DFT results

Crystal & Space group & Functional & Result & expt. \\
\hline
K(NH₃)BH₄ & No. 160 & PBE & net spin moment 0.00 Bohr magnetons per atom & - \\
Eu₂H₂O & No. 164 & r2SCAN & largest atom-resolved magnetic moment 6.53 μB; Js 2.22 T; absolute DOS spin polarization at EF 100 %; energy of the lowest non-ferromagnetic order relative to the ferromagnetic state 33 meV per magnetic atom & - \\
DyAl₃Ge₃ & No. 146 & r2SCAN & volume per atom 22.8 Å³ per atom & - \\
L12 LaSn3 & Pm-3m & PBE & calculated energy band gap 0.00 eV & band gap = 0 eV (a metal, no gap) \\